{"compound": "Cd4MgS5", "space_group": "#44", "method": "r²SCAN", "mean atomic volume [Å3/atom]": 24.8}
{"compound": "AgAlSe2", "space_group": "P-4m2", "method": "r2SCAN+D3(BJ)-ATM", "mean atomic volume [Å3/atom]": 24.3, "observed": "AgAlSe2 (I-42d): volume = 23.83 Å³/atom (diffraction)"}